Simulation summary

## Tl2ClBr (R-3m)
HSE06@PBE results
calculated smallest direct gap: 2.637 eV

## orthorhombic MgGeN2, -0.75% biaxial strain in the (001) plane
PBEsol results
calculated smallest direct gap: 2.889 eV
experiment: MgGeN2 (Pna21): band gap = 4.28 eV (film, optical transmittance)

## tetragonal Ga2AlP3 (I-4m2, no. 119), on the lattice of Ga2AlAs3
HSE06@PBE results
calculated smallest direct gap: 2.013 eV

## 2H-AgCoO2
LDA results
calculated smallest direct gap: 0.367 eV

## GeSb2SeTe3, sheet
HSE06@PBE results
calculated smallest direct gap: 1.016 eV

## tetragonal Pb2HfSnO6 (P4/mmm, no. 123)
HSE06@PBE results
calculated smallest direct gap: 3.628 eV

## BiAlO3 (R3m)
PBEsol results
calculated smallest direct gap: 2.860 eV

## rhombohedral Mg2Zn3S4Se (R3m, no. 160)
PBEsol results
calculated smallest direct gap: 1.846 eV

## monoclinic GeSi2N4 (Cc, no. 9)
mBJ results
calculated smallest direct gap: 4.526 eV

## tetragonal BiPO4 (I4_1/amd, no. 141)
PBE0+D3(BJ)-ATM results
calculated smallest direct gap: 6.583 eV

## monoclinic Tl2SrPbI6 (C2/m, no. 12)
HSE06@PBE results
calculated smallest direct gap: 3.172 eV

## Pb2ZrTiO6 (Pmm2)
PBE0 results
calculated smallest direct gap: 4.435 eV

## h-BN, -0.5% biaxial strain in the (0001) plane
GW (G0W0 from PBE) results
calculated smallest direct gap: 4.981 eV
experiment: BN (hexagonal (h-BN), P63/mmc): smallest direct gap = 6.4 eV (film, 300 K, photocurrent spectroscopy)

## orthorhombic MgZnO2 (Ama2, no. 40)
HSE06@PBE results
calculated smallest direct gap: 3.550 eV
experiment: MgZnO2 (alloy, P63mc): band gap = 4.5 eV (film)

## rhombohedral GeSi4C5 (R3m, no. 160)
LDA results
calculated smallest direct gap: 3.138 eV

## rhombohedral HfSiO4 (R-3m, no. 166), at 8 GPa
r²SCANh results
calculated smallest direct gap: 4.769 eV

## SiGe (Cm)
r2SCAN results
calculated smallest direct gap: 0.934 eV

## tetragonal BaTiO3 (P4mm, no. 99), at 8 GPa
HSE06 results
calculated smallest direct gap: 3.378 eV
experiment: BaTiO3 (tetragonal, P4mm) at ambient pressure: smallest direct gap = 3.13 eV (single crystal, 298 K, from k^2 extrapolation, optical absorption edge)

## monoclinic Hg2ZnTe3 (C2, no. 5)
PBE results
calculated smallest direct gap: 0.861 eV

## rhombohedral PbAl2HfO6 (R32, no. 155)
TPSS results
calculated smallest direct gap: 3.204 eV

## Ba2SrTi3O9 (P4mm), +1.5% biaxial strain in the (100) plane
PBEsol results
calculated smallest direct gap: 2.318 eV

## WMoS2Se2, nanosheet, +0.8% biaxial strain in its plane
HSE06 results
calculated smallest direct gap: 2.060 eV

## trigonal PbZnS2 (P3m1, no. 156), on the lattice of PbZnSe2
HSE06@PBE results
calculated smallest direct gap: 1.605 eV

## cubic InAl3As4 (P-43m, no. 215)
PBEsol results
calculated smallest direct gap: 1.070 eV